{"formula": "O3-type CrNaS2", "sg": "#166", "xc": "LDA", "net magnetization [μB per atom]": 0.75}
{"formula": "L10 FeNi", "measured": "FeNi (alloy, Fm-3m): saturation moment per atom = 1.64 μB (magnetic induction)", "xc": "PBEsol", "net magnetization [μB per atom]": 1.58}
{"formula": "LiFeCl4", "sg": "Cmmm", "xc": "WC", "remark": "not the ground state", "net magnetization [μB per atom]": 0.80}
{"formula": "La3FeAl2O9", "sg": "P4/mmm", "case": "-2% uniaxial strain along [001]", "xc": "PBEsol", "net magnetization [μB per atom]": 0.16}
{"formula": "NiPd", "sg": "#166", "xc": "WC", "net magnetization [μB per atom]": 0.52}
{"formula": "AsCrFe", "sg": "#189", "xc": "LDA", "remark": "not the ground state", "net magnetization [μB per atom]": 0.69}
{"formula": "Co2Ir", "sg": "#164", "case": "-0.8% isotropic strain within the (0001) plane", "xc": "LDA", "net magnetization [μB per atom]": 1.01}
{"formula": "Cu2F7MnNi", "sg": "#74", "xc": "r2SCAN", "net magnetization [μB per atom]": 0.67}